Computed values

1. perovskite SrHfS3 in Pnma, (010) surface: r2SCAN meta-GGA surface energy σ 0.7 J/m^2
2. orthorhombic Pb4ZrTiO12 in Cmmm: HSE06 hybrid DFT calculated band gap 2.3 eV
3. Cr2VBO6 in Pna21: r2SCAN meta-GGA V/N 9 Å^3/atom
4. monoclinic TiAl2 in C2/m: r2SCAN meta-GGA V/N 16 Å^3/atom [measured: TiAl2 (Cmmm): volume = 16.09 Å³/atom (diffraction)]
5. tetragonal Hf2NiGe2PS in P4/nmm: r2SCAN meta-GGA shear modulus 95 GPa, modulus of elasticity in tension 234 GPa
6. CrSiTeO8 in C2221: r2SCAN meta-GGA V/N 16 Å^3/atom
7. orthorhombic Ba3Cu4Si2 in Cmmm, (010) slab: r2SCAN meta-GGA surface energy σ 0.6 J/m^2
8. tetragonal NaLiAl2Te4 in I-4: an optimally tuned hybrid with spin-orbit coupling calculated band gap 3.7 eV
9. tetragonal ZnGa2Se2S2 in P-421m: r2SCAN meta-GGA V/N 22 Å^3/atom
10. trigonal Li2NiTeO6 in P-31c: HSE06 hybrid DFT calculated band gap 3.4 eV
11. monoclinic Sr3Ge2Sb4 in P21/c: r2SCANh V/N 33 Å^3/atom
12. Tm2ZrN3 in P-3m1: r2SCAN meta-GGA bulk modulus 215 GPa